At the DFT (PBE) level, a (10-10) slab of Co1 Pd1 in R-3m, #166 (film thickness 4.6 Å) shows a density of states within about 0.2 eV of the Fermi level of 1.259 states/eV per atom, a spin polarisation near the Fermi level of -76.11 % and a largest spin moment on one atom of 2.074 μB.

According to optB88-vdW, a (10-10) slab of Au1 Cu1 Sn2 in P-3m1, #164 (film thickness 11.0 Å) has a work function of 4.37 eV.

According to TPSS, Al2 Ga2 In1 P5 in Pm, #6 (remark: doubtful) has a mean electron mass of 0.36 electron masses.

According to PET-OMat-S (machine-learned potential), Li18Si5Ge3 in P3m1 has a volume of 15.1 Å³ per atom.

According to HSE06 hybrid DFT, Ge3 N8 Si2 Sn1 in R3m, #160 has a calculated widest gap near the Fermi level of 3.327 eV and a calculated gap between filled and empty levels of 3.327 eV.

According to AM05, trirutile Fe2TeO6 (remark: not the ground state) has a density of states within about 0.4 eV of the Fermi level of 0.593 states/eV per atom, a spin polarisation near the Fermi level of -46.79 % and a largest spin moment on one atom of 2.703 μB. Measurements on Fe2TeO6 (P42/mnm) find an ordered moment of 4.35 μB (for Fe, 3 K, neutron powder diffraction).

According to DFT (PBE), a 2D sheet of Br3 F3 V2 has a largest spin moment on one atom of 1.609 μB.

At the DFT (PBE) level, a neutral Cs vacancy defect in Cs1 I1 in Fm-3m, #225 (32-atom host supercell) shows a net spin moment of the cell of 0.933 μB and a largest spin moment on one atom of 0.138 μB.

According to DFT (PBE), a (110) slab of 3C-SiC (7.7 Å layer with hydrogen surface passivation) has an ionization potential of 5.12 eV.

At the r2SCAN meta-GGA level, a (100) slab of Co1 Cu1 Ge2 in Pmn2_1, #31 (film thickness 3.5 Å) shows a surface energy of 1.24 J/m².

According to DFT (PBE), O-site N (site 2 of 3) in Li2 O7 P2 Pd1 in Imma, #74 (1 out of 14) has a lattice constant a of 6.112 Å, a lattice constant b of 13.36 Å, a lattice constant c of 7.466 Å, a mean distance from the doped site to its 2 nearest neighbours of 1.603 Å and a change in volume per atom of -2.695 %.

At the r2SCAN meta-GGA level, a neutral K vacancy defect in Cl4 K2 Pd1 in P4/mmm, #123 (28-atom host supercell) shows a mean outward shift of the defect site's first shell of neighbours of 0.059 Å and a largest shift of a host atom of 0.151 Å.

At the HSE06@PBE level, a (010) slab of Al1 O4 Ta1 in C2/c, #15 (film thickness 15.0 Å) shows a calculated smallest direct gap of 5.108 eV.

According to DFT (PBEsol), Cl8 Cs1 K3 Pd2 in Fmmm, #69 has a mean distance from K to its 8 nearest neighbours of 3.254 Å.

According to PET-OMat-S+D3(BJ) (machine-learned potential), neutral interstitial S in S2 Ti1 in I4_1/amd, #141 (24-atom cell, S-rich growth conditions) has a defect formation energy of 1.20 eV.

At the DFT (PBE) level, Ge-site B in C6 Ge2 Si1 Sn3 in Cm, #8 (1 out of 6) shows a lattice constant a of 5.850 Å, a lattice constant b of 10.12 Å, a lattice constant c of 5.883 Å, a mean distance from the doped site to its 4 nearest neighbours of 1.830 Å and a change in volume per atom of -2.393 %.

According to PET-OMat-S (machine-learned potential), Co1 Fe1 Ni2 in Pmm2, #25 has a lowest optical phonon at the zone centre (negative if imaginary) of 121.5 cm⁻¹.

According to HSE06@PBE, the (0001) surface of α-quartz GeO2 in P3121 (5.6 Å film) has an ionization potential of 9.37 eV.

At the optB88-vdW level, Hf3P2S3 in P-62m shows a density of states within about 0.4 eV of the Fermi level of 0.184 states/eV per atom.

According to PET-OMAD-S (machine-learned potential), Ge2 Pd12 Si3 Zr1 in P-6, #174 has a bulk modulus of 165 GPa.

According to DFT-LDA, a 2D sheet of B1 N1 in Fmm2, #42 (thickness 1 layer) has an electron affinity of 1.48 eV. Experiment gives B1 N1 (cubic, F-43m) an electron affinity of -0.3 eV.

At the rev-vdW-DF2 level, a 2D sheet of alpha-GeSe in Pnma, #62 (3-layer stack) shows an electron affinity of 3.82 eV. Measurements on GeSe (Pnma) find an electron affinity of 4.27 eV (ionisation energy less the band gap).

At the DFT (PBEsol) level, a (10-10) slab of Al2 Cu1 Ir1 in P6_3mc, #186 (film thickness 7.2 Å) shows a mean distance to the nearest neighbour of 2.467 Å, a distance between the film's outermost nuclei of 7.013 Å and a shortest distance between two atoms of 2.423 Å.

According to DFT (PBE), Sn-site Bi in C5 Si4 Sn1 in P3m1, #156 (1 out of 4) has a substitution energy of 2.93 eV.

At the PET-OMat-S (machine-learned potential) level, Sn-site Sb in Mo1 S2 Se2 Sn1 in P3m1, #156 (1 out of 4) (remark: doubtful: it includes the strain energy of another functional's geometry) shows a substitution energy of 0.50 eV.

According to PET-OMat-S (machine-learned potential), neutral interstitial N in Al1 Ga1 In4 N6 in Cm, #8 (relative to the pure elements, supercell of 36 atoms) has a defect formation energy of 2.75 eV.

At the HSE06@PBE level, a (010) slab of Mg1 Pb1 S2 in Pmmn, #59 (film thickness 17.1 Å) shows a calculated band gap of 2.08 eV.

According to PBE+D3(BJ), Se1 Te1 Zn2 in P-4m2, #115 has a volume of 25.3 Å³ per atom.

At the vdW-DF-cx level, a (110) slab of B2 CoAl in Pm-3m, #221 (film thickness 8.0 Å) (remark: doubtful: it includes the strain energy of another functional's geometry) shows a surface energy of 2.59 J/m².

At the RPBE level, the (010) surface of CoNiSi2 in Pmn21 (15.5 Å film) shows a density of states within about 0.2 eV of the Fermi level of 0.556 states/eV per atom.

According to r2SCAN meta-GGA, Mo substituting for Nb in MgTaNbO6 in P-421m (1 in 4) (remark: doubtful: differences from other cells or methods may come from unequal k-meshes, smearings or other settings) has a largest spin moment on one atom of 0.523 μB.

At the r2SCAN+D3(BJ) level, HfZrSe3Te in Pm (remark: doubtful: the average over energy may be far from the value at the Fermi level itself, and can even change the other way) shows a density of states within about 0.4 eV of the Fermi level of 0.077 states/eV per atom.